We ran DFT (PBEsol) on InAl3PAs3 (Cm) and found that its lattice constant a is 8.108 Å, its unit-cell edge length b is 8.092 Å and its cell length c is 6.993 Å.
When the D019 SnNi$_{3}$ (0001) surface (10.6 Å film) is calculated with LDA (VWN), the calculated band gap is 0.00 eV. Experiment gives bulk SnNi3 (P63/mmc) a band gap of 0 eV (metallic, no gap).
When the B2 MgAu (110) surface (Pm-3m) (13.8 Å film) is calculated with PBE+D3, the DOS near E$_{F}$ (about ±0.2 eV) is 0.287 states/eV per atom.
We ran r²SCAN+D4 on an atomically thin sheet of BiSb$_{3}$Te$_{6}$ (Pm) (1 layer) and found that its valence band maximum below the vacuum level is 5.15 eV.
We ran PET-OMat-S (machine-learned potential) on a neutral missing tin atom (VSn) (next to 1 C) in Sn$_{3}$CGe$_{2}$ (P3m1) (24-atom cell, from the pure elements) and found that its E$_{form}$ is 2.06 eV.
When the (110) surface of orthorhombic tridymite (SiO2) (C2221) (4.4 Å film) is calculated with non-SCC DFTB (tight binding), the surface energy γ is 0.71 J/m^2. Experimentally, SiO2 (amorphous) has a mean surface energy of 0.26 J/m² (296 K, total surface energy, anhydrous, heat of solution).
We ran DFT (PBE) on Cd$_{3}$ZnLi$_{4}$P$_{4}$ (P-43m) and found that its volume per atom is 18.3 Å³ per atom.
When ZrHfSSe$_{3}$ (Pm) is calculated with SevenNet-l3i5+D3(BJ) (machine-learned potential), the incompressibility is 38 GPa.
We ran DFT (PBE) on a neutral missing germanium atom (VGe) (site 2 of 6) in Ge$_{6}$Si$_{5}$C (P3m1) (36-atom cell, from the pure elements) (remark: doubtful: it includes the strain energy of another functional's geometry) and found that its E$_{form}$ is 1.40 eV.
When Ru$_{2}$SnBa$_{3}$O$_{9}$ (P-3m1) is calculated with DFT (PBEsol), the density ρ is 7.354 g cm⁻³, the mean nearest-neighbor separation is 2.176 Å, the lattice constant a is 5.715 Å, the cell length c is 7.000 Å, the average distance between Sn and its 6 nearest neighbours is 2.061 Å and the average distance between Ru and its 6 nearest neighbours is 2.001 Å.
We ran DFT (PBEsol) on the SiC (11-20) surface (P-6m2) (7.7 Å film) and found that its conduction band minimum below the vacuum level is 4.41 eV. When SiC (phase not stated) is measured, the electron affinity is 4 eV.
We ran DFT (PBEsol) on a sheet of In3Te2S and found that its calculated band gap is 1.07 eV.
When the (100) surface of Ni2GaAs (Pmn21) (3.5 Å film) is calculated with DFT (PBE), the DOS near E$_{F}$ (about ±0.2 eV) is 0.868 states/eV per atom.
We ran DFT (LDA) on the Al$_{2}$O$_{3}$ (11-20) surface (R-3) (9.6 Å film) and found that its calculated direct gap E$_{g}$,dir is 3.553 eV. In the lab, bulk Al2O3 (R-3c) shows a band gap of 9.0 eV.
When a neutral Cd-on-Zn antisite in CdZnS2 (P-4m2) (32-atom cell, from the pure elements) is calculated with PET-OMat-S (machine-learned potential), the E$_{form}$ is 0.34 eV.
When HfSnO4 (I41/a) is calculated with DFT (PBEsol), the volume per atom is 11.3 Å³ per atom.
When an atomically thin sheet of Ti$_{3}$SSe$_{5}$ is calculated with DFT (PBEsol) (remark: doubtful: it includes the strain energy of another functional's geometry), the ΔE$_{f}$ is -1.02 eV/atom.
We ran DFT (PBE) on β-Sn$_{3}$N$_{4}$ (remark: doubtful: it includes the strain energy of another functional's geometry) and found that its ΔE$_{f}$ is 0.46 eV/atom.
When the HfSiC$_{2}$ (11-20) surface (P6$_{3}$mc) (5.0 Å film) is calculated with PET-OMat-S (machine-learned potential), the surface energy γ is 1.60 J/m^2.
When the fluorite CeO$_{2}$ (111) surface (6.2 Å film) is calculated with hybrid DFT (HSE06), the conduction band minimum below the vacuum level is 3.56 eV. In experiments on CeO2 (Fm-3m), the electron affinity is 4 eV (from conduction band minimum versus vacuum).
When ZB InAs is calculated with PET-OMat-S (machine-learned potential), the volume per atom is 29.7 Å³ per atom. Experiment gives it a volume of 27.79 Å³/atom (diffraction).
We ran r²SCAN+D3(BJ) on a neutral Ta vacancy (site 1 of 3) in ZrTa5C6 (P-3m1) (48-atom cell) and found that its DOS near E$_{F}$ (about ±0.4 eV) is 0.246 states/eV per atom.
We ran DFT (PBEsol) on the Au$_{2}$LiKS$_{2}$ (010) surface (Amm2) (11.7 Å film) (remark: doubtful: it includes the strain energy of another functional's geometry) and found that its surface energy γ is 0.05 J/m^2.
When a neutral Sr vacancy in cubic SrF2 (Fm-3m) (24-atom cell, F-rich) is calculated with DFT (PBEsol), the E$_{form}$ is 2.10 eV.
When the (010) surface of FePdNi (Imm2) (8.8 Å film) is calculated with DFT (LDA), the magnetic moment per atom is 1.31 Bohr magnetons per atom.
When the ordered SnS$_{0.5}$Se$_{0.5}$ (11-20) surface (R-3m) (4.1 Å film) is calculated with DFT (PBEsol), the surface energy γ is 0.21 J/m^2.
When the alpha-PbO$_{2}$ (100) surface (7.6 Å film) is calculated with DFT (PBE), the calculated direct gap E$_{g}$,dir is 0.537 eV.
When Ta2AsPO10 (C2) is calculated with PET-OMat-S (machine-learned potential), the volume per atom is 14.0 Å³ per atom.
When the ZnMg$_{2}$O$_{3}$ (010) surface (Immm) (4.2 Å film) is calculated with DFT (PBEsol), the calculated direct gap E$_{g}$,dir is 2.340 eV.
When an atomically thin sheet of PtS$_{2}$ (P-3m1) (1 layer) is calculated with r²SCAN+rVV10, the calculated band gap is 2.03 eV. Experimentally, PtS2 (1T layered, P-3m1) has a band gap of 1.03 eV (few layers, film, 3.8 nm, 77 K, STS).
When the rhombohedral NbNaO$_{3}$ (11-20) surface (R3c) (11.0 Å film) is calculated with DFT (PBEsol), the mean nearest-neighbor separation is 1.973 Å, the film thickness (nucleus to nucleus) is 10.26 Å and the min. internuclear distance is 1.784 Å.
We ran DFT (r2SCAN) on Pb substituting for Ti (site 2 of 4) in Ti6CN5 (P2/m) (1 in 12) and found that its DOS near E$_{F}$ (about ±0.4 eV) is 0.398 states/eV per atom.